formula  space group  system  theory  remark  result  experimental value
Ga₃Al₂As₅ (gallium aluminum arsenide)  Imm2, orthorhombic  -  r²SCAN  -  lowest optical phonon at the zone centre (negative if imaginary) 68.91 cm⁻¹; mean lattice thermal conductivity at 300 K 33.59 W/(m K); mean lattice thermal conductivity at 300 K with a single isotope of each element 34.04 W/(m K)  -
CsI₂ (cesium iodide)  C2/m, monoclinic  +2.25% shear strain between [010] and [100]  LDA  -  calculated band gap 1.48 eV  -
rock-salt titanium nitride  Fm3̄m, cubic  +0.5% biaxial strain in the (001) plane  r²SCAN  -  volume 9.6 Å³/atom  unstrained TiN (Fm-3m): volume = 9.51 Å³/atom (diffraction)
ScZrRuRh intermetallic  F4̄3m, cubic  -  MACE-MPA-0 (machine-learned potential)  -  longitudinal speed of sound in a polycrystal 5.450 km/s; transverse speed of sound in a polycrystal 2.814 km/s; elastic Debye temperature 363.6 K  -
In₄As₃Bi  P4̄3m, cubic  -  r²SCAN  -  lattice constant a 6.272 Å; density 6.010 g/cm³; mean distance to the nearest neighbour 2.698 Å  -
CoPd₅ intermetallic  P6̄2m, hexagonal  -  HSE03  doubtful: the run may have ended in a false, metastable or unconverged electronic or spin state  net moment 0.67 μB/atom  -
NaAuPbSe₂ (sodium gold lead selenide)  P2/c, monoclinic  -  r²SCAN  -  hole mass (harmonic mean over directions) 0.496 m_e  -
SnSi3Ge6  Cm  -  PBEsol  -  volume 22.9 Å³/atom  -
zinc-blende ZnTe  -  +1.5% shear strain between [110] and [001]  HSE06  -  calculated smallest direct gap 2.179 eV  unstrained ZnTe (F-43m): band gap = 2.26 eV (298 K)
Ba2RuAlO6  Fm-3m  +1.5% shear strain between [110] and [001]  r2SCAN+D3(BJ)-ATM  not the ground state  net moment 0.30 μB/atom  -
magnesium germanium phosphide (MgGeP₂)  P4̄m2, tetragonal  -1.5% uniaxial strain along [100], other dimensions held  EV93  -  calculated band gap 0.63 eV  unstrained MgGeP2 (sphalerite, F-43m): band gap = 2.0 eV
GaInAl₂O₆ (gallium indium aluminum oxide)  P3̄m1, trigonal  -  SevenNet-l3i5 (machine-learned potential)  -  elastic constant C44 109.9 GPa; Poisson's ratio (Hill average) 0.304; longitudinal speed of sound in a polycrystal 7.627 km/s; transverse speed of sound in a polycrystal 4.048 km/s; elastic Debye temperature 613.7 K  -
La2CdCuSi2  P-6m2  -  HSE06  -  lowest optical phonon at the zone centre (negative if imaginary) 58.13 cm⁻¹  -
La3LuSe4F4  Imm2  -  HSE06  -  mean distance from La to its 3 nearest neighbours 2.458 Å  -
moganite (silica)  -  +3% biaxial strain in the (100) plane  r²SCAN  -  volume 13.4 Å³/atom  unstrained SiO2 (C2/c): volume = 12.67 Å³/atom (298 K, diffraction)
BaBr₃ (barium bromide)  P1̄, triclinic  -  PBEsol  without LO-TO splitting  top optical phonon 220 cm-1  -